## Au2ZnGeTe4 in I-42m
rev-vdW-DF2 results
near-Fermi-level density of states (DOS, window half-width ≈ 0.2 eV): 0.325 states/eV per atom

## TaS2 in R-3m, -2.4% uniaxial strain along [1-100]
r2SCAN+D3(BJ) results
avg. transverse strain εT: 0.467 %

## Sr2Zn2OSe2F2 in #139
SevenNet-l3i5 (machine-learned potential) results
remark: without LO-TO splitting
highest-frequency Γ mode without LO–TO splitting: 345 cm⁻¹

## open-framework Si (Si24)
DFT (r2SCAN) results
polycrystalline transverse sound velocity: 4.950 km s⁻¹
θD from the mean sound velocity: 586.5 K
lab value: Si (Fd-3m): transverse speed of sound 5.34 km/s; Si (diamond, Fd-3m): Debye temperature 640 K (300 K)

## Hf2GeAs3 in #115
DFT (r2SCAN) results
volume per atom: 18.6 Å^3/atom

## YScV2O8 in #119
DFT (PBEsol) results
K0: 146 GPa

## Cd4SnS5 in #139
DFT (r2SCAN) results
ΔHf: -0.67 eV per atom

## LaSc2NS2 in #164
DFT (r2SCAN) results
lowest optical-branch frequency at the BZ center (negative for an imaginary mode): 104.2 cm⁻¹

## CdZn3S3Te in Cm
hybrid DFT (HSE06) results
min. Te–1NN distance: 2.577 Å
maximum first-shell bond length around tellurium: 2.713 Å

## BaCaBiPO6 in #146
DFT (PBEsol) results
remark: doubtful: two programs disagree under PBEsol
CBM effective mass: 0.76 m₀

## MgNbZn2 in #225
HSE12 results
remark: without LO-TO splitting
highest-frequency Γ mode without LO–TO splitting: 267 cm⁻¹

## BaNbAuAs2 in #119
r2SCAN-L results
near-Fermi-level density of states (DOS, window half-width ≈ 0.2 eV): 0.887 states/eV per atom

## Fr2MoCuI6 in #225
DFT (PBEsol) results
remark: not the ground state
ΔHf: -0.80 eV per atom

## Pd4Cu in #139
MACE-MPA-0 (machine-learned potential) results
remark: without LO-TO splitting
highest-frequency Γ mode without LO–TO splitting: 200 cm⁻¹

## Bi2Se2Te in #139
DFT (r2SCAN) results
volume per atom: 30.7 Å^3/atom
lab value: Bi2Se2Te (R-3m): volume 29.43 Å³/atom (diffraction)

## HgCdSe2 in Pmc21
PET-OMat-S (machine-learned potential) results
volume per atom: 30.4 Å^3/atom

## HfIr3 in #221, +2.25% [001]/[110] shear strain
DFT (r2SCAN) results
mean nearest-neighbour distance: 2.765 Å
min. Hf–1NN distance: 2.765 Å
maximum first-shell bond length around hafnium: 2.810 Å

## Mg2TeSe in #129, SL with (m, n) = (2, 2)
DFT (PBEsol) results
remark: doubtful
static relative permittivity: 26.8

## AlGa3N2PAs in #8
DFT (r2SCAN) results
volume per atom: 15.8 Å^3/atom

## NaCa2AsO in P4/mmm
SOGGA results
volume per atom: 19.1 Å^3/atom

## CoAuIn in #74
DFT (PBEsol) results
calculated density: 11.55 g/cm^3
mean nearest-neighbour distance: 2.598 Å
lattice constant a: 5.539 Å
length of lattice vector b: 6.510 Å
cell parameter along the c axis: 5.910 Å
mean distance d_avg of the 10 nearest atoms from the Co site: 2.632 Å

## Mg6Al2N in #225
PET-OMat-S (machine-learned potential) results
volume per atom: 18.3 Å^3/atom

## Tl2ZrBr5I in #107
hybrid DFT (HSE06) results
remark: without LO-TO splitting
highest-frequency Γ mode without LO–TO splitting: 225 cm⁻¹

## hollandite TiO2 in I4/m
PET-OMat-S (machine-learned potential) results
volume per atom: 13.2 Å^3/atom
lab value: TiO2 (P42/mnm): volume 10.41 Å³/atom (diffraction)